Benchmark for CuC2O4·3H2O (Pcca)

### Volume
| source | value | notes |
|---|---|---|
| r²SCAN+rVV10 | 9.64 Å³/atom | calculated |
| r²SCAN+U+rVV10 | 9.52 Å³/atom | calculated |
| expt. | 10.57 Å³/atom | 294 K, diffraction |